Formula	Symmetry	System	Functional	Remark	Result	expt.
ordered Na0.5Li0.5TaO3	R3	-	PBE	-	volume 11.7 Å³/atom	-
Co3CaCs4F12	P1	-	r²SCAN	-	largest spin moment on one atom 2.760 μB	-
MnCaO2	C2/m	(001) biaxial strain, ε = -2.4%	PET-OMat-S (machine-learned potential)	-	energy relative to the unstrained cell 11.61 meV/atom; mean in-plane stress, positive in tension -6.317 GPa	-
sigma-dinickel diphosphate	P21/c	-	PBEsol	not the ground state	net moment 0.36 μB/atom	-
MoAl12	Im-3	+2.25% shear strain between [110] and [001]	PBEsol	-	mean distance to the nearest neighbour 2.715 Å; shortest distance from Mo to its first shell of neighbours 2.701 Å; longest distance from Mo to its first shell of neighbours 2.731 Å	-
Pb3STe2	I4/mmm	-	r²SCAN	-	hole mass (harmonic mean over directions) 0.149 m_e	-
Ni3Ru3WTi	Pmm2	(100) biaxial strain, ε = +4.5%	rSCAN	-	density of states within about 0.2 eV of the Fermi level 0.954 states/eV per atom	-
Ge2HfN4	P21/m	-	PBE0	-	calculated smallest direct gap 3.619 eV	-
ordered Ga0.75Al0.25P0.75Sb0.25	Pmm2	-	GFN1-xTB (tight binding)	-	shear modulus (Hill average) 28.88 GPa; Young's modulus (Hill average) 75.95 GPa	-
V4C3N	Pm-3m	-	GFN1-xTB (tight binding)	-	lowest optical phonon at the zone centre (negative if imaginary) 181.9 cm⁻¹	-
β-tritin tetranitride	-	-	PBEsol+D3	doubtful	elastic constant C11 107.6 GPa; elastic constant C12 149.5 GPa; elastic constant C13 72.28 GPa; elastic constant C33 247.3 GPa; elastic constant C44 31.68 GPa	-
monoclinic zirconium(IV) oxide	P21/c	-	PBEsol	-	volume 11.6 Å³/atom	volume = 11.88 Å³/atom (diffraction)